Computed values

Crystal & Symmetry & Case & Theory & Remark & Result & measured \\
\hline
β-InSe & - & - & GLLB-SC & - & computed bandgap energy 1.0 eV & band gap 1.34 eV (12 K, photoluminescence) \\
HgZnSeTe & No. 160 & (11$\bar{2}$0)-oriented surface, 6.5 Å thick layer & revPBE & doubtful: it includes the strain energy of another functional's geometry & γ$_{surf}$ 0.2 J m⁻² & - \\
TiMoTe4 & P-6m2 & - & rev-vdW-DF2 & - & lattice parameter a 3.625 Å; lattice parameter c 13.73 Å & - \\
hexagonal NbSi$_{2}$ & - & (0001)-oriented surface, 13.2 Å thick layer & PBE & - & near-Fermi-level density of states (DOS, window half-width ≈ 0.2 eV) 0.692 states/eV per atom & - \\
CaMgRh$_{4}$O$_{8}$ & No. 216 & - & PBEsol & - & m$_{e}$* 0.82 m_0 & - \\
LaIrSi3 & I4mm & (100) surface, 6.4 Å film & PBE & - & work function Φ 4.0 eV & - \\
PdIrCo$_{3}$ & No. 10 & - & PBEsol & - & E$_{form}$ 0.1 eV per atom & - \\
In$_{4}$AlN$_{2}$Sb$_{3}$ & No. 160 & (11$\bar{2}$0)-oriented surface, 4.1 Å thick layer & PBE & - & average nearest-neighbor distance ⟨d$_{NN}$⟩ 2.343 Å; slab thickness between the outermost nuclei 3.412 Å; minimum distance between any two atoms 2.104 Å & - \\